Simulation summary

Heusler alloy Ru2TiGe by vdW-DF2 => V/N 15.1 Å3/atom
phase II CsNO3 by r²SCAN0 => formation enthalpy -1.02 eV per atom [observed: formation enthalpy = -506 kJ/mol (298 K)]
Cs2 Hg3 S4 [No. 72] by BLYP => cell length a 6.637 Å, length of lattice vector b 12.554 Å, unit-cell parameter c 14.994 Å [observed: a = 6.278, b = 11.601, c = 14.431 Å (293 K, diffraction, on the paper's own axes)]
Ba2 O8 V2 Zn1 [No. 14], r²SCAN-relaxed geometry by B3LYP => calculated minimum direct band gap 5.43 eV
Ca10Ge16B6O51 [Pba2], on the r2SCAN structure by r²SCANh => calculated minimum direct band gap 4.77 eV
Sn3 Y5 [No. 193] by r²SCAN+rVV10 => crystal cohesive energy 4.91 eV per atom
dolomite CaMg(CO3)2 [No. 148] by PBEsol, Reuss's bound at 300 K, on the crystal relaxed again in that => incompressibility 85 GPa [observed: bulk modulus = 95 GPa (dolomite)]
Si2 Zr1 [No. 63] by DFT (r2SCAN) => incompressibility 131 GPa
Bi2 O5 Sr2 [No. 62] by revPBE+D3 => V/N 18.9 Å3/atom
orthorhombic GdScO3 by BLYP => V/N 13.1 Å3/atom [observed: volume = 12.47 Å³/atom (diffraction)]
α-SrSiO3 by revPBE => formation enthalpy -2.87 eV per atom [observed: formation enthalpy = -1633.9 kJ/mol, or -3.3868 eV/atom (298 K)]
Ca1 Ga2 O4 [No. 33] by r²SCAN0 => calculated minimum direct band gap 6.09 eV